DFT results

formula & symmetry & case & functional & average volume per atom [Å^3/atom] & observed \\
\hline
strontium hydride iodide & P4/nmm, no. 129 & - & vdW-DF-cx & 25.0 & volume 26.91 Å³/atom (diffraction) \\
TiNbSi$_{3}$Sb & Cmcm, no. 63 & - & r²SCAN & 16.2 & - \\
TlNbOBr$_{4}$ & C2, no. 5 & - & r²SCAN+rVV10 & 27.0 & - \\
MgRu$_{2}$Sn & Fm$\bar{3}$m, no. 225 & - & r²SCAN & 15.6 & - \\
Sm2Al2O5(OH) & Cm & no spin & r²SCAN & 9.8 & - \\
NaYSiSe$_{4}$ & Ama2, no. 40 & - & r²SCAN & 25.7 & - \\
CaRu$_{3}$Rh$_{3}$P$_{4}$ & P$\bar{6}$m2, no. 187 & - & r²SCAN & 13.9 & - \\
wurtzite aluminum nitride & P6$_{3}$mc, no. 186 & - & r²SCAN+rVV10 & 10.4 & volume 10.43 Å³/atom (diffraction) \\
La$_{2}$ZrSe$_{5}$ & Pnma, no. 62 & - & r²SCAN & 25.3 & - \\
GdPt2In & P63/mmc & - & r²SCAN & 20.5 & - \\
BaCuAu & P-6m2 & - & PBE & 27.1 & - \\
magnesium hexafluorotitanate & R$\bar{3}$, no. 148 & - & r²SCAN & 13.2 & - \\
Mn$_{2}$Ni$_{3}$Sn$_{2}$ & P$\bar{4}$m2, no. 115 & - & r²SCAN & 15.1 & - \\
alpha-gold monoselenide & C2/m, no. 12 & - & r²SCAN+D4 & 23.9 & volume 23.11 Å³/atom (diffraction) \\
BaZr2TeSe3 & I4/mmm & - & r²SCAN+rVV10 & 28.3 & - \\
CsScW$_{2}$O$_{8}$ & P$\bar{3}$m1, no. 164 & - & r²SCAN & 20.0 & - \\
KNaPo$_{2}$ & P6$_{3}$/mmc, no. 194 & - & r²SCAN+rVV10 & 39.5 & - \\
copper aluminum ditelluride & I$\bar{4}$2d, no. 122 & - & r²SCAN+D4 & 27.1 & - \\
BiICl$_{2}$ & P$\bar{1}$, no. 2 & - & vdW-DF3-opt2 & 35.3 & - \\
rock-salt ZrC & Fm-3m & - & r²SCAN & 13.1 & volume 12.98 Å³/atom (298 K, diffraction) \\
Ca2SbBr & Fm-3m & - & PBEsol & 27.4 & - \\
CuGaSiTe$_{4}$ & I$\bar{4}$, no. 82 & - & r²SCAN+rVV10 & 28.9 & - \\
LuRu & Pm-3m & - & r²SCAN+rVV10 & 17.9 & volume 18.45 Å³/atom (diffraction) \\
ThAl$_{2}$Si$_{2}$ & I4/mmm, no. 139 & - & r²SCAN & 18.5 & - \\